| Formula | Symmetry | Method | Result | experimental value |
|---|---|---|---|---|
| cesium yttrium pyrophosphate | P2₁/c, #14 | the static χ⁽²⁾, static, by perturbation theory | static second-harmonic d coefficient for like polarizations in the most favorable direction 0.00 pm/V; powder d_eff in the static limit 0.00 pm/V | - |
| Cr₂SeCl₂ | P6₃/mmc, #194 | HSE | computed band gap 0.00 eV | - |
| BaSn₂Bi₂Sb₂ (barium tin bismuth antimonide) | R3̄m, #166 | r2SCAN+rVV10 | volume per atom 34.4 Å^3/atom | - |
| Li3Al2 | R-3m | r²SCAN | magnetic moment per atom 0.00 μB/atom | - |
| rubidium germanium chloride | R3m, #160 | r²SCAN | magnetic moment per atom 0.00 μB/atom | - |
| ScAlSe3 | C2/m | rev-vdW-DF2 | formation energy per atom -1.28 eV per atom | - |
| KPbSnH (potassium lead tin hydride) | P3m1, #156 | r2SCAN+rVV10 | magnetic moment per atom 0.00 μB/atom | - |
| SrPt₃B (strontium platinum boride) | P4mm, #99 | r²SCAN | volume per atom 16.6 Å^3/atom | - |
| CaRhAs | Pnma | r²SCAN | solar absorptivity of a planar surface 53 %; plasmonic figure of merit −ε′/ε″ at 633 nm 0.00; reflectance at 633 nm 42 %; visible light transmittance of a film 10 nm thick 46 %; absolute reflectance anisotropy between polarizations at 633 nm 20 points; mean imaginary relative permittivity ε″ due to interband transitions in the 800–2500 nm range 23.2 | - |
| Ta₄SiP | P4/mcc, #124 | r²SCAN | volumetric mass density 13.79 g/cm^3; E_hull (compound itself excluded from the hull) 71 meV atom⁻¹; cohesive energy (E_coh) 7.29 eV per atom; density of states at the Fermi level 0.59 per eV per atom | - |
| Nb-Be compound Nb₃Be₂ | P4/mbm, #127 | r²SCAN | formation energy per atom -0.15 eV per atom | - |
| LaCoGe₂ (lanthanum cobalt germanide) | Cmcm, #63 | GGA-PBEsol | electrical resistivity at 300 K 27.2 micro-ohm cm | - |
| ThIrP | P-6m2 | r²SCAN | formation energy per atom -1.38 eV per atom | - |
| V2GaN | P63/mmc | r²SCAN | volumetric mass density 6.61 g/cm^3; E_hull (compound itself excluded from the hull) -4 meV atom⁻¹; cohesive energy (E_coh) 5.11 eV per atom; density of states at the Fermi level 0.68 per eV per atom | - |
| rock-salt hafnium mononitride | Fm3̄m, #225 | r2SCAN+rVV10 | formation energy per atom -1.97 eV per atom | formation enthalpy -88.2 kcal/mol (B1, 298 K) |
| rhombohedral barium titanium oxide | R3m, #160 | GGA-PBEsol | volume per atom 12.7 Å^3/atom | volume 12.83 Å³/atom (diffraction) |